Calculations on BaCdAsF (space group P4/nmm) with r²SCAN yield a mean atomic volume of 23 Å³/atom. With PET-MAD-S 1.6 (machine-learned potential), we obtain for TaC (space group #38) a mean atomic volume of 12 Å³/atom. Experiment gives TaC (Fm-3m) a volume of 11.04 Å³/atom (diffraction).